[EAM (force field)] PdPt in P4/nmm: average volume per atom = 15 Å³ per atom
[DFT (PBE)] monoclinic TiBaO3 in No. 6, neutral titanium-on-barium antisite defect, cell size N_atoms = 30: mean outward relaxation of the nearest neighbours around the defect = -0.041 Å, largest host-atom relaxation distance = 0.217 Å
[SevenNet-l3i5 (machine-learned potential)] Si2COS in Cc: GH = 41.77 GPa, Young's modulus (Voigt–Reuss–Hill average) = 100.0 GPa, Hill-averaged Poisson ratio = 0.197, longitudinal wave velocity of the polycrystalline aggregate = 6.864 km s⁻¹, isotropic aggregate VS = 4.216 km s⁻¹, Debye temperature (elastic) = 544.9 K
[DFT (PBEsol)] RuNiSi4 in P4/mmm, (101) surface, 6.4 Å film: work function Φ = 5.1 eV
[PBE+D3(BJ)] NbWSe4 in Cm: enthalpy of formation = -0.7 eV per atom
[PBE+D3(BJ)] WSSe in Pm, sheet, 2 layers: mean nearest-neighbour distance = 2.452 Å, geometric thickness (center to center of the outermost atoms) = 9.640 Å, average interlayer spacing = 6.331 Å
[DFT (LDA)] monoclinic Zn3SSeTe(0 1 0) slab in No. 8, 4.1 Å thin film: calculated E_gap = 2.7 eV
[r2SCAN+D3(BJ)] InGaSe2 in Cm, sheet, 2 layers (remark: doubtful): VBM depth below vacuum = 5.4 eV
[r2SCAN+D3(BJ)] trigonal MoSeS in No. 164, neutral molybdenum-site vacancy (next to 6 Se), cell size N_atoms = 36: mean outward relaxation of the nearest neighbours around the defect = -0.027 Å, largest host-atom relaxation distance = 0.039 Å
[rev-vdW-DF2] trigonal HfSe2 in No. 164, substitutional indium impurity at the hafnium site, biaxial ε∥ = -1.5% on (0001), doping level 1/9 (remark: doubtful: it includes the strain energy of another functional's geometry): energy of substitution = 3.8 eV
[DFT (PBE)] hexagonal ZnKP in No. 194, neutral potassium-site vacancy, -1% biaxial (0001) strain, 24-atom supercell, elemental reference states: formation energy = 1.6 eV
[HSE06@PBE] AlN, neutral interstitial oxygen atom, cell size N_atoms = 36: calculated max. energy gap near EF = 5.256 eV, calculated highest occupied to lowest unoccupied eigenvalue gap = 5.256 eV [experiment: undoped AlN (2H, P63mc): band gap = 6.05 eV (direct)]
[HSE06@PBE] rhombohedral ordered GaTe0.5Se0.5 in No. 160 (remark: doubtful: the step to a band edge, which was taken from another method's bands, may not hold here): calculated E_gap = 0.6 eV [experiment: GaTe0.5Se0.5 (alloy, monoclinic, C2/m): band gap = 1.8 eV (nanostructure, photoluminescence)]
[LAK] A15 Nb3Pb in Pm-3n, In substituting for Pb, 25% In (remark: doubtful): density of states within about 0.4 eV of the Fermi energy = 1.059 states/eV per atom
[DFT (r2SCAN)] trigonal WTaC in No. 156, neutral tungsten-site vacancy, cell size N_atoms = 27: mean outward relaxation of the nearest neighbours around the defect = 0.071 Å, largest host-atom relaxation distance = 0.097 Å
[DFT (LDA)] rhombohedral NbZr3C4(11-20) slab in No. 166, 6.6 Å thin film: work function Φ = 3.2 eV